Compound & Space group & System & Functional & Remark & Result & measured \\
\hline
AlB2-type TaB$_{2}$ & - & - & PBEsol & - & density of states within about 0.2 eV of the Fermi level 0.340 states/eV per atom; mean Fermi velocity 8.613 10⁵ m/s & - \\
tetragonal ZrSi$_{5}$N$_{8}$ & I-4 & - & PBE & doubtful: it includes the strain energy of another functional's geometry & formation energy -0.95 eV per atom & - \\
tetragonal NbW$_{2}$ & I4/mmm & - & PET-OMAD-S (machine-learned potential) & - & volume 16.3 Å³ per atom & - \\
BaCd2P2 & P-3m1 & -2.4% biaxial strain in the (0001) plane & PBE & - & lattice constant a 4.344 Å; lattice constant c 7.720 Å; density 5.582 g/cm³; mean distance to the nearest neighbour 2.757 Å; shortest distance from Ba to its first shell of neighbours 3.237 Å; longest distance from Ba to its first shell of neighbours 3.237 Å & unstrained BaCd2P2 (P-3m1): a = 4.402 Å (powder, Guinier X-ray diffraction) \\